* CaNRh [P4/mmm]: r2SCAN+D3(BJ)-ATM+SOC volume per atom 15.9 Å3/atom
* Ti3Au [Cmcm]: optPBE-vdW volume per atom 17.1 Å3/atom; vs observed: Ti3Au (Pm-3m): volume = 17.83 Å³/atom (diffraction)